Computed values

With DFT (r2SCAN), we obtain for α-SrSiO3 (No. 15) (+3.6% (001) biaxial strain) a volume per atom of 15.5 Å³ per atom. Experimentally, unstrained SrSiO3 (C2/c) has a volume of 14.92 Å³/atom (293 K, diffraction).

Calculations on La2YTl3S3TeSe2 (No. 1) with MACE-MPA-0 (machine-learned potential) yield a formation energy per atom of -1.43 eV atom⁻¹.

With DFT (r2SCAN), we obtain for LiKPdH2 (No. 107) a formation energy per atom of -0.30 eV atom⁻¹.

Calculations on Ga4As3Bi (P-43m) with hybrid DFT (HSE06) (remark: without LO-TO splitting) yield a highest Γ-point phonon frequency of 248 1/cm.

Calculations on SrMgSi4 (No. 191) with r2SCAN+SOC yield a volume per atom of 19.6 Å³ per atom.

Calculations on CaInBr3 (Cmcm) with G0W0+BSE yield a refractive index n at 589 nm with electron-hole interaction of 2.126.

With MACE-MPA-0 (machine-learned potential), we obtain for TiAl3-type VPd3 (-1% (001) biaxial strain) (remark: without LO-TO splitting) a highest Γ-point phonon frequency of 195 1/cm.

With optPBE-vdW, we obtain for In4P3Sb (R3m) a bulk modulus B0 of 49 GPa.